{"compound": "CdPb4S5", "space_group": "I4/mmm", "system": "+2% uniaxial strain along [100]", "method": "PET-OMAD-S (machine-learned potential)", "average volume per atom [Å³ per atom]": 24.9}
{"compound": "Ta2FeZn", "space_group": "#123", "method": "M06-SX", "electronic density of states near the Fermi level (within about 0.2 eV) [states/eV per atom]": 0.445, "mean Fermi velocity ⟨vF⟩ [10⁵ m/s]": 6.038}
{"compound": "NiCo4", "space_group": "#139", "method": "PET-OMat-S (machine-learned potential)", "frequency of the lowest Γ-point optical mode (negative values denote imaginary frequencies) [cm⁻¹]": 130.3}
{"compound": "Ge3Si6C", "space_group": "#44", "method": "GGA-PBEsol", "average volume per atom [Å³ per atom]": 18.6}
{"compound": "ordered CoPdGe0.5Si0.5", "space_group": "#99", "method": "SevenNet-l3i5 (machine-learned potential)", "average volume per atom [Å³ per atom]": 14.0}
{"compound": "YGa3", "space_group": "I4/mmm", "method": "r²SCAN", "calculated bandgap energy [eV]": 0.00}
{"compound": "beta-InSe", "space_group": "#194", "system": "+2% strain along [0001], no Poisson relaxation", "method": "rVV10", "remark": "without LO-TO splitting", "highest phonon wavenumber at q = 0 (without LO–TO splitting) [cm⁻¹]": 210, "measured": "unstrained InSe (P63/mmc): highest zone-centre phonon = 226.7 cm⁻¹ (single crystal, Raman)"}
{"compound": "VSn2PtSe8", "space_group": "P3m1", "method": "r2SCAN+rVV10", "magnetic moment per atom [μB/atom]": 0.10}
{"compound": "Mn4Pt2CuAg", "space_group": "#21", "system": "+3% biaxial strain parallel to (001), zero out-of-plane strain", "method": "PET-OMat-S (machine-learned potential)", "strain-induced change in total energy [meV atom⁻¹]": 22.72, "average of the two in-plane principal stresses (tension taken as positive) [GPa]": 7.506}
{"compound": "MgZn3S4", "space_group": "P-43m", "method": "PET-MAD-S 1.6+D3(BJ) (machine-learned potential)", "Hill-averaged shear modulus GH [GPa]": 29.45, "polycrystalline Young's modulus (Hill) [GPa]": 77.87, "c11 [GPa]": 96.19, "c12 [GPa]": 61.41, "c44 [GPa]": 41.91, "Poisson's ratio (Voigt–Reuss–Hill average)": 0.322}
{"compound": "SrCu2Se4", "space_group": "#88", "method": "HSE03", "calculated bandgap energy [eV]": 0.00}
{"compound": "LaLuV2O8", "space_group": "I-4m2", "method": "r²SCAN", "remark": "doubtful", "harmonic average of the effective mass of holes over crystal directions [m_e]": 1.641}